Simulation summary

With WC, we obtain for MoN3Ti2 (space group P-3m1, #164) a N(E) within ~0.2 eV of E_F of 0.513 states/eV per atom.
Calculations on ordered Ba0.5Sr0.5Pt5 (space group P6/mmm, #191) ((0001) in-plane biaxial strain of -2%) with DFT-PBE yield a unit-cell edge length a of 5.427 angstrom, a c lattice constant of 8.902 angstrom, a calculated density of 15.91 g/cm³, an average nearest-neighbour interatomic distance of 2.786 angstrom, a shortest Ba–neighbor distance in the first coordination shell of 3.133 angstrom and a longest Ba bond length in the first coordination shell of 3.516 angstrom.
Measurements on unstrained Re (P63/mmc) find a volume of 14.71 Å³/atom (diffraction). With DFT-PBEsol, we obtain for hcp Re ((0001) in-plane biaxial strain of +1.5%) a cell volume per atom of 14.8 Å^3/atom.
Calculations on SSe3VW (space group P3m1, #156) with DFT-PBE yield a magnetic moment per atom of 0.15 μ_B/atom.
With DFT-r2SCAN, we obtain for Cr2HfN4W (space group P3m1, #156) (remark: doubtful) a N(E) within ~0.4 eV of E_F of 0.517 states/eV per atom.
Calculations on YSc2InN4 (space group I4/mmm) with MACE-MPA-0 (machine-learned potential) yield a C44 of 125.8 GPa.
With DFT-PBEsol, we obtain for BaGe3O9Sr2 (space group P4/mmm, #123) ((110) in-plane biaxial strain of +4.5%) a cell volume per atom of 12.2 Å^3/atom.
With DFT-HSE06, we obtain for Ba2TiMnO6 (space group Fm-3m) (remark: not the ground state) a magnetic moment per atom of 0.30 μ_B/atom.
Calculations on Pb3S2Se (space group P-3m1) (+1.5% uniaxial strain along [11-20]) with DFT-PBEsol yield a strain energy of 1.063 meV/atom and a uniaxial normal stress (compression negative) of 0.893 GPa.
In experiments on unstrained CNb (Fm-3m), the bulk modulus is 300 GPa (ultrasonic). With PET-OMAD-S (machine-learned potential), we obtain for CNb (space group P6_3/mmc, #194) (in the NbN lattice) a K_0 of 377 GPa.
Calculations on NNbTa (space group Cm, #8) ((001) in-plane biaxial strain of -0.8%) with DFT-PBEsol yield a N(E) within ~0.2 eV of E_F of 0.365 states/eV per atom, a strain energy of 2.362 meV/atom and a mean biaxial stress (tension positive) of -3.782 GPa.
Calculations on Al2GaLuO6 (space group R3, #146) with DFT-PBEsol yield a C44 of 90.63 GPa, an isotropic Poisson ratio (VRH) of 0.297, a longitudinal sound speed in the polycrystalline material of 6.976 km s⁻¹, a transverse sound velocity v_t of the polycrystalline aggregate of 3.746 km s⁻¹ and an elastic Debye temperature θ_D of 579.5 K.
With BLYP, we obtain for WCoCu (space group P3112) a N(E) within ~0.2 eV of E_F of 1.033 states/eV per atom.
In the lab, unstrained GaInO4Zn (amorphous) shows an electron mass of 0.34 m_e. With DFT-r2SCAN, we obtain for GaInO4Zn (space group R3m, #160) ((0001) in-plane biaxial strain of +0.75%) a conduction-band effective mass of 0.22 m_e.
Calculations on ordered Mg0.5Zn0.5Se (space group P3m1, #156) (uniaxial strain ε = +1% along [1-100]) with DFT-r2SCAN yield a strain energy of 0.467 meV/atom and a uniaxial normal stress (compression negative) of 0.614 GPa.
Calculations on ordered Zr0.5Ti0.5NCl (space group Pmm2, #25) with PBE+D3(BJ) (remark: doubtful) yield a conduction-band effective mass of 0.48 m_e.
Calculations on NaKNiF4 (space group I4mm) (+2.4% biaxial strain in the (001) plane) with HSE03 yield a magnetic moment per atom of 0.29 μ_B/atom.
With DFT-PBE, we obtain for K2NiF4-type HfO4Sr2 ((100) in-plane biaxial strain of +1.6%) (remark: doubtful) a theoretical E_g of 3.68 eV.
With DFT-r2SCAN, we obtain for Li2NbO6V (space group R-3, #148) (in the Li2TaNbO6 lattice) (remark: doubtful) an orientationally averaged effective hole mass (harmonic average) of 2.627 m_e.
With rev-vdW-DF2, we obtain for ordered CoS0.5Se0.5 (space group P4mm, #99) (remark: doubtful) a magnetic moment per atom of 0.11 μ_B/atom.
With DFT-r2SCAN, we obtain for Al2Cd3O8Sn (space group Cm, #8) a conduction-band effective mass of 0.27 m_e.
With DFT-PBEsol, we obtain for FeNi6Pt (space group P4/mmm, #123) ((001) in-plane biaxial strain of -3%) a relative change in the (001) interplanar spacing of 3.454 %.
Calculations on NbNiAl2 (space group I-4m2) (+1.5% biaxial strain in the (001) plane) with DFT-PBE (remark: without LO-TO splitting) yield an ω_max(Γ) of 355 1/cm.
In experiments on unstrained BaGa2H2 (P-3m1), the volume is 17.40 Å³/atom (diffraction). With DFT-PBEsol, we obtain for BaGa2H2 (space group P-3m1, #164) (uniaxial strain ε = +1.5% along [0001]) a cell volume per atom of 17.0 Å^3/atom.